Computed values

PBEsol gives Sr2BiTaO6 (space group Pmm2) (at 6 GPa) an a-axis lattice constant of 3.936 Å, a lattice parameter b of 7.569 Å, a length of lattice vector c of 5.144 Å, a volumetric mass density of 7.163 g/cm³, an average nearest-neighbour interatomic distance of 2.070 Å and a distance from oxygen to the closest atom in its first coordination shell of 1.862 Å.
r2SCAN predicts that half-Heusler BiLuNi has an a-axis lattice constant of 6.361 Å, a volumetric mass density of 11.42 g/cm³ and an average nearest-neighbour interatomic distance of 2.755 Å. When it is measured, a = 6.335 Å (polycrystal, powder X-ray diffraction).
r2SCAN gives monoclinic Cd3S3Se2Zn2 (space group Cm) an a-axis lattice constant of 13.44 Å, a lattice parameter b of 4.073 Å, a length of lattice vector c of 10.06 Å, a volumetric mass density of 4.966 g/cm³, an average nearest-neighbour interatomic distance of 2.444 Å and a cell angle beta (conventional cell) of 118.8 °.
PBEsol gives orthorhombic MnS (space group Cmc21) an a-axis lattice constant of 3.812 Å, a lattice parameter b of 6.411 Å, a length of lattice vector c of 6.320 Å, a volumetric mass density of 3.741 g/cm³ and an average nearest-neighbour interatomic distance of 2.314 Å. In the lab, MnS (alabandite, Fm-3m) shows a density of 4.053 g/cm³ (calculated from cell, X-ray cell).
r2SCAN gives Hf4NbN5 (space group R-3m) an a-axis lattice constant of 3.180 Å, a length of lattice vector c of 38.86 Å, a volumetric mass density of 12.83 g/cm³ and an average nearest-neighbour interatomic distance of 2.230 Å.
PBEsol predicts that orthorhombic Li3O4V (space group Pmn21) (at 6 GPa) has an a-axis lattice constant of 6.185 Å, a lattice parameter b of 5.315 Å, a length of lattice vector c of 4.736 Å, a volumetric mass density of 2.896 g/cm³, an average nearest-neighbour interatomic distance of 1.779 Å and a distance from vanadium to the closest atom in its first coordination shell of 1.705 Å. As measured, Li3O4V (Pmn21) has a = 6.336, b = 5.456, c = 4.96 Å (powder X-ray diffraction, on the paper's own axes).
PBEsol predicts that cubic CaO3V (at 2.5 GPa) has an a-axis lattice constant of 3.737 Å, a volumetric mass density of 4.424 g/cm³, an average nearest-neighbour interatomic distance of 2.023 Å and a mean distance d_avg of the 6 nearest atoms from the V site of 1.868 Å. Measurements on CaO3V (cubic perovskite, Pm-3m) at ambient pressure find a = 3.76 Å. Measurements on CaO3V (perovskite type, Pnma) at ambient pressure find a density of 4.291 g/cm³ (X-ray cell volume).
LDA gives orthorhombic ordered Sc0.75In0.25N (space group Cmmm) an a-axis lattice constant of 6.287 Å, a lattice parameter b of 8.985 Å, a length of lattice vector c of 3.171 Å, a volumetric mass density of 5.667 g/cm³ and an average nearest-neighbour interatomic distance of 2.209 Å.
rev-vdW-DF2 predicts that tetragonal Ge2Si (space group I4/mmm) has an a-axis lattice constant of 3.257 Å, a length of lattice vector c of 10.54 Å, a volumetric mass density of 5.151 g/cm³ and an average nearest-neighbour interatomic distance of 2.724 Å.
PBEsol predicts that PtNiS2 (space group Pmmm) (-1.5% biaxial strain in the (001) plane) has an a-axis lattice constant of 3.202 Å, a lattice parameter b of 3.437 Å, a length of lattice vector c of 5.977 Å, a volumetric mass density of 8.027 g/cm³, an average nearest-neighbour interatomic distance of 2.194 Å and a distance from nickel to the closest atom in its first coordination shell of 2.155 Å.
PBE predicts that Li2TaNbO6 (space group P4/m) (at 10 GPa) has an a-axis lattice constant of 5.296 Å, a length of lattice vector c of 3.887 Å, a volumetric mass density of 5.845 g/cm³, an average nearest-neighbour interatomic distance of 2.027 Å, a distance from tantalum to the closest atom in its first coordination shell of 1.943 Å and a distance from Ta to its farthest first-shell neighbor of 1.971 Å.
PBE+U predicts that Mn6O5F7 (space group C2) has an a-axis lattice constant of 9.527 Å, a lattice parameter b of 6.348 Å, a length of lattice vector c of 7.946 Å and a cell angle beta (conventional cell) of 116.0 °.
LDA gives Cu2In2SSe3 (space group C2) an a-axis lattice constant of 12.67 Å, a lattice parameter b of 5.636 Å, a length of lattice vector c of 5.644 Å, a volumetric mass density of 5.756 g/cm³, an average nearest-neighbour interatomic distance of 2.351 Å and a cell angle beta (conventional cell) of 116.4 °.
PBE gives Ga3AlO6 (space group Cm) (-3.6% uniaxial strain along [010]) an a-axis lattice constant of 12.62 Å, a lattice parameter b of 2.946 Å, a length of lattice vector c of 5.820 Å, a volumetric mass density of 5.234 g/cm³, an average nearest-neighbour interatomic distance of 1.844 Å and a distance from aluminum to the closest atom in its first coordination shell of 1.779 Å.
PBEsol predicts that K2AuGaH6 (space group Fm-3m) (at 3 GPa) has an a-axis lattice constant of 7.626 Å, a volumetric mass density of 5.255 g/cm³, an average nearest-neighbour interatomic distance of 2.060 Å and a mean distance d_avg of the 6 nearest atoms from the Au site of 1.900 Å.
PBEsol gives ZrGeTiSiS8 (space group I-4m2) (at 10 GPa) an a-axis lattice constant of 7.764 Å, a length of lattice vector c of 7.613 Å, a volumetric mass density of 3.591 g/cm³, an average nearest-neighbour interatomic distance of 2.188 Å and a mean first-shell distance at the S site of 2.133 Å.